We ran HSE06 on Na2ZnO2 (P21/c) and found that its V/N is 13 Å3/atom.
When CoSb2O6 (P-31m) is calculated with r2SCAN+U, the V/N is 12 Å3/atom. As measured, CoSb2O6 (P42/mnm) has a volume of 11.14 Å³/atom (diffraction).
We ran HSEsol on Ag2S3 (#43) and found that its V/N is 23 Å3/atom.
When YAlGeO5 (#55) is calculated with HSE06, the V/N is 11 Å3/atom.
When Cu7Ga (#225) is calculated with r2SCAN, the V/N is 12 Å3/atom.
We ran HSEsol on HgZn3Se4 (#31) and found that its V/N is 24 Å3/atom.
When Pd3Zn (#139) is calculated with r2SCAN, the V/N is 15 Å3/atom.
We ran HSE06+D3 on Pb2Sb2Te4S (#164) and found that its V/N is 30 Å3/atom.
When hcp Tm (#194) is calculated with r2SCAN+rVV10, the V/N is 30 Å3/atom. In the lab, it shows a volume of 30.27 Å³/atom (diffraction).
When Sr4Se3S (#166) is calculated with r2SCAN, the V/N is 30 Å3/atom.
When D019 Ti3In (P63/mmc) is calculated with PBEsol, the V/N is 17 Å3/atom.
When La3ScIn4 (#123) is calculated with r2SCAN, the V/N is 29 Å3/atom.
We ran r2SCANh on CuIn2AsTe2 (#119) and found that its V/N is 30 Å3/atom.
When Sr3Hf2O7 (#68) is calculated with r2SCAN, the V/N is 15 Å3/atom.
When MgMnF5 (P-1) is calculated with r2SCAN+U, the V/N is 12 Å3/atom.
We ran r2SCAN+rVV10 on Rb2TiTeO6 (#225) and found that its V/N is 12 Å3/atom.
When Ag2CdGeS4 (#82) is calculated with r2SCAN, the V/N is 23 Å3/atom.
When Ra4Zr3TiO12 (#123) is calculated with HSE06, the V/N is 15 Å3/atom.
When BaRhCd (C2/m) is calculated with r2SCAN, the V/N is 28 Å3/atom.
When Mn3Ga2O8 (#12) is calculated with r2SCAN+U, the V/N is 11 Å3/atom.
We ran r2SCAN+rVV10 on CaAs2P (#2) and found that its V/N is 22 Å3/atom.
When L10 PdAu is calculated with r2SCAN, the V/N is 16 Å3/atom.
When cristobalite-type BPO4 is calculated with r2SCAN, the V/N is 10 Å3/atom. When it is measured, the volume is 10.38 Å³/atom (diffraction).
When SnSb2Te3 (#156) is calculated with r2SCAN, the V/N is 33 Å3/atom.
When MgInBr3 (#62) is calculated with r2SCAN+rVV10, the V/N is 28 Å3/atom. Experimentally, it has a volume of 28.69 Å³/atom (diffraction).
When Mg4Zr3 (R-3m) is calculated with r2SCAN, the V/N is 23 Å3/atom.
When CaLa2In3 (P-3m1) is calculated with r2SCAN, the V/N is 30 Å3/atom.
We ran r2SCAN on Nb2Te4O13 (#2) and found that its V/N is 15 Å3/atom. Measurements on it find a volume of 14.45 Å³/atom (diffraction).
We ran r2SCAN on KAg2SbS4 (#121) and found that its V/N is 25 Å3/atom. In the lab, it shows a volume of 25.01 Å³/atom (diffraction).
When Sr3CaTi4O12 (#5) is calculated with r2SCAN+rVV10, the V/N is 12 Å3/atom.
When HgCd2Se3 (#43) is calculated with r2SCANh, the V/N is 29 Å3/atom.
We ran optB86b-vdW on KOsSi (P4/nmm) and found that its V/N is 23 Å3/atom.